{"formula": "TiZr₃In₃Se₈", "sg": "R3̄m", "xc": "r2SCAN+rVV10", "net spin moment [μ_B/atom]": 0.00}
{"formula": "Ni₁₀ScLa", "sg": "Pmmm", "xc": "r2SCAN", "net spin moment [μ_B/atom]": 0.31}
{"formula": "Pt₆Co₇", "sg": "R3̄m", "xc": "r2SCAN", "net spin moment [μ_B/atom]": 1.24}
{"formula": "RbNaMoF6", "sg": "P-31c", "xc": "r2SCAN+U", "net spin moment [μ_B/atom]": 0.22}
{"formula": "AcCeK₂Te₄", "sg": "P2/m", "xc": "r2SCAN+rVV10", "net spin moment [μ_B/atom]": 0.00}
{"formula": "Al₃NbZr₄", "sg": "C2/m", "xc": "r2SCAN", "net spin moment [μ_B/atom]": 0.00}
{"formula": "SnAuLa₂", "sg": "Amm2", "xc": "r2SCAN", "net spin moment [μ_B/atom]": 0.00}
{"formula": "TcH2Br6", "sg": "C2/c", "xc": "r2SCAN+rVV10", "net spin moment [μ_B/atom]": 0.00}
{"formula": "Mn₃LiFr₂F₁₂", "sg": "R3̄", "xc": "r2SCAN+U", "net spin moment [μ_B/atom]": 0.67}
{"formula": "CoTi₄C₂", "sg": "Cmcm", "xc": "r2SCAN", "net spin moment [μ_B/atom]": 0.00}
{"formula": "Cu₄O₉As₂", "sg": "Pnma", "xc": "r2SCAN+U", "net spin moment [μ_B/atom]": 0.00}
{"formula": "Am2Se2S", "sg": "Cmcm", "xc": "r2SCAN+rVV10", "net spin moment [μ_B/atom]": 2.40}
{"formula": "Na2LiVCl6", "sg": "R3", "xc": "r2SCAN+U", "net spin moment [μ_B/atom]": 0.20}
{"formula": "AgPd2F6", "sg": "C2/m", "xc": "r2SCAN", "net spin moment [μ_B/atom]": 0.11}
{"formula": "Ru₂MgO₆", "sg": "P3̄1m", "xc": "r2SCAN", "net spin moment [μ_B/atom]": 0.00}
{"formula": "TiInBa₂S₅", "sg": "Cmc2₁", "xc": "r2SCAN+rVV10", "net spin moment [μ_B/atom]": 0.00}
{"formula": "GaCoF₅", "sg": "C2/c", "xc": "r2SCAN+U", "net spin moment [μ_B/atom]": 0.00}
{"formula": "Mn₂TlCs₃Br₈", "sg": "P3̄m1", "xc": "r2SCAN+U+rVV10", "net spin moment [μ_B/atom]": 0.00}
{"formula": "AuFeY₄", "sg": "C2/c", "xc": "r2SCAN", "net spin moment [μ_B/atom]": 0.00}
{"formula": "Pd₂Fe₃", "sg": "P4/mmm", "xc": "r2SCAN", "net spin moment [μ_B/atom]": 1.96}
{"formula": "PtRuCoTa", "sg": "Pmmm", "xc": "r2SCAN", "net spin moment [μ_B/atom]": 0.00}
{"formula": "VNbCrO₆", "sg": "P4₂nm", "xc": "r2SCAN+U", "net spin moment [μ_B/atom]": 0.44}
{"formula": "Sr4CrTa3O12", "sg": "Im-3m", "xc": "r2SCAN+U", "net spin moment [μ_B/atom]": 0.05}
{"formula": "SrAg₂TlCl₈", "sg": "P2/m", "xc": "r2SCAN+rVV10", "net spin moment [μ_B/atom]": 0.00}
{"formula": "La4CoPd3", "sg": "Pmm2", "xc": "r2SCAN", "net spin moment [μ_B/atom]": 0.00}
{"formula": "MnHg₂RbCl₈", "sg": "P1̄", "xc": "r2SCAN+U+rVV10", "net spin moment [μ_B/atom]": 0.00}
{"formula": "Ti₅Y", "sg": "P6̄2m", "xc": "r2SCAN", "net spin moment [μ_B/atom]": 0.00}
{"formula": "Sn₃LuEu₄S₁₂", "sg": "Pmc2₁", "xc": "r2SCAN", "net spin moment [μ_B/atom]": 0.68}
{"formula": "FGT", "sg": "P6₃/mmc", "xc": "r2SCAN+rVV10", "net spin moment [μ_B/atom]": 1.16, "experiment": "saturation moment per atom 0.7391 μB (2 K, vibrating-sample magnetometry)"}
{"formula": "delafossite CoCuO₂", "sg": "R3̄m", "xc": "r2SCAN+U", "net spin moment [μ_B/atom]": 0.00}
{"formula": "Co₁₁Y₃B₄", "sg": "P6/mmm", "xc": "r2SCAN", "net spin moment [μ_B/atom]": 0.58, "experiment": "saturation moment per atom 0.24 μB (Ce3Co11B4 type, 4.2 K, mean moment per Co atom)"}
{"formula": "Pu2Br3Cl", "sg": "C2/m", "xc": "r2SCAN+rVV10", "net spin moment [μ_B/atom]": 2.00}